First-principles data

| formula | symmetry | case | functional | result | experimental value |
|---|---|---|---|---|---|
| KAgTe | Cmcm | - | r²SCAN+rVV10 | net magnetization 0.00 μB per atom | - |
| CaTe$_2$ | P4/nmm | - | r²SCAN+rVV10 | theoretical bandgap 0.00 eV | - |
| Cu$_3$Tl$_3$In$_2$Ga$_8$ | P4/mmm | no spin | DFT-r2SCAN | mass density 8.03 g/cm^3; energy of cohesion 2.87 eV atom⁻¹; N(E$_F$) 0.371 per eV per atom | - |
| Na9H4F5 | P2/m | - | HSE06+D3 | volume per atom 12.1 A^3/atom | - |
| NaCa$_2$AuBi$_2$ | P3m1 | - | DFT-r2SCAN | formation energy from the elements -0.73 eV atom⁻¹ | - |
| Cd$_3$O$_2$S | Cmc2$_1$ | - | an optimally tuned hybrid (PBE-based) | tuned SR EXX fraction 30.0 %; quadratic spread of the Wannier function used to tune the functional 2.74 Å² | - |
| SrCuScSe$_3$ | Cmcm | - | a calculation of effective masses (r²SCAN on HSE06's structure, without spin-orbit coupling) | abs(E$_v$↑ − E$_v$↓) 0.00 eV; direction-averaged effective mass of electrons or holes, whichever is heavier (r2SCAN) 0.78 m₀ | - |
| Sr$_6$AgInN$_2$ | P$\bar{6}$m2 | - | DFT-r2SCAN | volume per atom 30.6 A^3/atom | - |
| Cu$_3$Tl$_2$In$_2$Ga$_8$ | I4/mmm | - | anisotropic Eliashberg theory in r²SCAN | anisotropic Eliashberg T$_c$ (r2SCAN) 3.3 K | - |
| LuGeF$_7$ | P2$_1$ | - | HSE06, on the structure from r²SCAN | optical dielectric constant ε$_∞$ calculated with HSE06 2.16 | - |
| elpasolite Cs$_2$KYF$_6$ | - | - | DFT-HSE06 | volume per atom 21.6 A^3/atom | volume 21.06 Å³/atom (diffraction) |
| PbHSeBr | C2/m | - | DFT-r2SCAN | electron density-of-states effective mass 1.04 m₀; m*$_e$ along the lightest axis 0.35 m₀; maximum directional electron effective mass 2.67 m₀; interband spacing to the next-higher band at the electron band edge 0.95 eV; hole density-of-states effective mass 1.81 m₀; hole effective mass in the lightest direction 0.59 m₀ | - |